AuAsTe in C2/c, No. 15 / PET-OMAD-S (machine-learned potential) (remark: doubtful: it relaxed to a cell whose proportions differ from the given one's by over 8%) / bulk modulus: 40 GPa
Hg₄S₃Se in P4̄m2, No. 115 / N12 / bulk modulus: 53 GPa
LuSbO₄ in I4₁/amd, No. 141 / PET-MAD-S 1.6+D3(BJ) (machine-learned potential) / bulk modulus: 140 GPa
intermetallic MnIrNiAl in Pmmm, No. 47 / DFT-r2SCAN (remark: doubtful: it relaxed to a cell whose proportions differ from the given one's by over 8%) / bulk modulus: 198 GPa
USb2 in P4/nmm / MACE-MPA-0 (machine-learned potential) (remark: not the ground state) / bulk modulus: 76 GPa [observed: bulk modulus = 68.7 GPa (tetragonal anti-Cu2Sb type, 300 K, powder X-ray diffraction in diamond anvil cell)]
Ga₃InAsSb₃ in Amm2, No. 38 / PET-OMat-S (machine-learned potential) / bulk modulus: 45 GPa
Sr₂MnO₃ (strontium manganese oxide) in C2/c, No. 15 / PET-OMat-S (machine-learned potential) (remark: not the ground state) / bulk modulus: 68 GPa
intermetallic BaSrPb in P4/nmm, No. 129 / PET-OMat-S (machine-learned potential) / bulk modulus: 19 GPa
Nb3TiGe2Sn2 in P3m1 / PET-OMAD-S (machine-learned potential) / bulk modulus: 127 GPa
SrSnTi₂O₆ (strontium tin titanium oxide) in R3, No. 146, at the lattice parameters of SrSnHf₂O₆ / DFT-r2SCAN / bulk modulus: 26 GPa
B2 HfNi / DFT-PBEsol / bulk modulus: 166 GPa
Mg2ScTaO6 in R3 / DFT-PBEsol / bulk modulus: 170 GPa